DFT results

Crystal; Symmetry; System; Theory; Remark; Result; lab value
Ti2PtAu; P4/mmm; on the lattice of Ti2PtCu; DFT (PBE); doubtful; ⟨vF⟩ 3.155 10⁵ m/s; -
CsCl-type LiPd; Pm-3m; -; DFT (PBE); doubtful; ⟨vF⟩ 7.510 10⁵ m/s; -
PbSiSb2; R3m; at 1 GPa; rev-vdW-DF2; -; ⟨vF⟩ 8.529 10⁵ m/s; -
EuGe2-type CaSi2; -; -; DFT (PBEsol); doubtful; ⟨vF⟩ 6.556 10⁵ m/s; -
NaTiNBr; R3m; -; DFT (PBEsol); -; "⟨vF⟩ 1.606 10⁵ m/s; maximum site-projected spin moment 0.654 μ_B"; -
CuInAg; I4mm; -; DFT (PBE); doubtful; ⟨vF⟩ 11.77 10⁵ m/s; -
SrCd2Ag; P4/mmm; -; r2SCAN+D3(BJ); -; ⟨vF⟩ 6.214 10⁵ m/s; -
ZrMoN2; P-6m2; (10-10) in-plane biaxial strain of -1%; r2SCAN+rVV10; doubtful; ⟨vF⟩ 2.574 10⁵ m/s; -
CuBiSe2; P3m1; -; r2SCAN meta-GGA; doubtful; ⟨vF⟩ 3.735 10⁵ m/s; -
YPb3; Pm-3m; -; r2SCAN+SOC; doubtful; ⟨vF⟩ 5.393 10⁵ m/s; -
AuCd; P-6m2; -; DFT (PBEsol); doubtful; ⟨vF⟩ 11.60 10⁵ m/s; -
TiMoN2; P-3m1; cell parameters taken from HfMoN2; DFT (PBEsol); doubtful; ⟨vF⟩ 3.176 10⁵ m/s; -
MoAg; Cmmm; -; DFT (PBEsol); doubtful; ⟨vF⟩ 5.059 10⁵ m/s; -
hcp Co; -; (0001) in-plane biaxial strain of +2.4%; DFT (PBEsol); doubtful; "⟨vF⟩ 3.400 10⁵ m/s; total energy per atom referenced to zero strain 17.33 meV atom⁻¹"; -
Gd2SeP; R-3m; (0001) in-plane biaxial strain of +0.5%; r2SCAN meta-GGA; -; "⟨vF⟩ 6.224 10⁵ m/s; maximum site-projected spin moment 6.809 μ_B"; -
GeSe2; P-3m1; cell parameters taken from TiSe2; r2SCAN+rVV10; doubtful; ⟨vF⟩ 3.425 10⁵ m/s; -
PdAu; R-3m; (0001) in-plane biaxial strain of +1%; DFT (PBEsol); -; "⟨vF⟩ 4.847 10⁵ m/s; total energy per atom referenced to zero strain 2.533 meV atom⁻¹; mean in-plane stress σ∥ (positive = tensile) 2.401 GPa"; -
4H-Au; P63/mmc; -; optB88-vdW; doubtful; ⟨vF⟩ 13.87 10⁵ m/s; -
MnTe; P63/mmc; at 1 GPa; WC; -; "⟨vF⟩ 3.211 10⁵ m/s; maximum site-projected spin moment 3.766 μ_B"; MnTe (P63/mmc): ordered moment = 4.62 μB (for Mn, at 2 K, by neutron diffraction, on a single crystal)
Al; Fm-3m; -; PW91; doubtful; ⟨vF⟩ 14.92 10⁵ m/s; -
TiFe; Pm-3m; at 8 GPa; DFT (PBE); -; "⟨vF⟩ 4.484 10⁵ m/s; direction-averaged ωp 3.856 eV; ⟨ρλ⟩ (orientational average) 18.99 10⁻¹⁶ Ω m²"; -
HgMnSTe; P4/mmm; at 1.5 GPa; DFT (PBE); -; "⟨vF⟩ 6.796 10⁵ m/s; spin polarization ratio near the Fermi energy 37.50 %; maximum site-projected spin moment 4.369 μ_B"; -
CaMgSn2; P4/mmm; -; DFT (PBE); doubtful; ⟨vF⟩ 7.035 10⁵ m/s; -
CoAl3; Pm-3m; uniaxial strain ε = +3% along [111]; DFT (PBEsol); doubtful; "⟨vF⟩ 5.417 10⁵ m/s; axial stress under uniaxial loading (tensile positive) 4.519 GPa"; -
WMoN2; P3m1; (10-10) in-plane biaxial strain of +1.5%; r2SCAN meta-GGA; doubtful: the k-mesh, or the interpolation on it, may be too coarse; ⟨vF⟩ 3.630 10⁵ m/s; -
Fe2PdNi; P4/mmm; (001) in-plane biaxial strain of -1.5%; DFT (PBEsol); doubtful; ⟨vF⟩ 4.706 10⁵ m/s; -
L12 AuCu3; Pm-3m; -; DFT (PBEsol); doubtful; ⟨vF⟩ 8.412 10⁵ m/s; -
CuNi; P-6m2; -; DFT (PBEsol); -; "⟨vF⟩ 3.474 10⁵ m/s; direction-averaged ωp 5.471 eV; in-plane Drude plasma frequency 5.860 eV; Drude plasma energy ħω_p along the c axis 4.595 eV; ⟨ρλ⟩ (orientational average) 6.717 10⁻¹⁶ Ω m²; (ρλ)_ab 5.684 10⁻¹⁶ Ω m²"; -
NaTlSe2; I-4m2; -; DFT-LDA; doubtful; ⟨vF⟩ 9.082 10⁵ m/s; -
L12 Ni3Pt; Pm-3m; -; AM05; doubtful; ⟨vF⟩ 2.342 10⁵ m/s; -
hcp Ir; -; at 15 GPa; r2SCAN meta-GGA; doubtful; ⟨vF⟩ 5.697 10⁵ m/s; -
AuTlTe2; I-4m2; cell parameters taken from AgTlTe2; DFT (PBEsol); -; ⟨vF⟩ 7.688 10⁵ m/s; -